Au2HgGeS4 (space group Pmn21) by MACE-MPA-0+D3(BJ) (machine-learned potential) (remark: without LO-TO splitting) → highest-frequency Γ mode without LO–TO splitting 339 cm^-1
Fe3Co4Si (space group P4/mmm) by TM → average DOS within approximately ±0.2 eV of the Fermi level 0.658 states/eV per atom, spin polarization near the Fermi level -46.52 %, highest spin magnetic moment among all atomic sites 2.833 μ_B
Ac2HfN2Se2 (space group I4/mmm), fixed Ac2HfN2S2 cell by HSE06 → E_onset (α = 10 μm⁻¹) 3.444 eV, reflectivity R(λ = 589 nm) 24.83 %, refractive index n (λ = 589 nm) 2.985, absorption index k at 589 nm 0.046, refractive index n (λ = 193 nm) 2.994, absorption index k at 193 nm 1.775
Pt2Cu3Ga2 (space group R3m), under uniaxial strain of +3% in the [0001] direction by r²SCAN → average transverse strain -0.941 %
Nb3W3Ga2 (space group R32), +1.5% isotropic strain within the (11-20) plane by rSCAN → average DOS within approximately ±0.2 eV of the Fermi level 0.968 states/eV per atom
Pb3Hg3S2Se4 (space group Cm) by r²SCAN → volume per atom 32 Å³ per atom
VOCl2 (vanadium oxydichloride) (space group C2/m) by LDA → average DOS within approximately ±0.4 eV of the Fermi level 0.422 states/eV per atom, spin polarization near the Fermi level 90.90 %, highest spin magnetic moment among all atomic sites 1.019 μ_B
A15 V3Sn (space group Pm-3n), -2.4% uniaxial strain along [111] by LDA → calculated electronic band gap 0.0 eV [lab value: unstrained V3Sn (Pm-3n): band gap = 0 eV (a metal, no gap)]
SO2Cl2 (space group Fdd2), at 1 GPa by HSE06+D3 (remark: doubtful) → hole effective mass (harmonic mean over directions) 6.205 m_0
CrMo3C2N2 (space group P-6m2) by HSE06 → calculated electronic band gap 0.0 eV
Cs2NaAgF6 (space group Fm-3m) by MS-B86bl (remark: doubtful: the average over energy may be far from the value at the Fermi level itself, and can even change the other way) → average DOS within approximately ±0.2 eV of the Fermi level 0.987 states/eV per atom
Sr4MgO5 (space group I4/m) by HSE06 → calculated minimum direct band gap 5.043 eV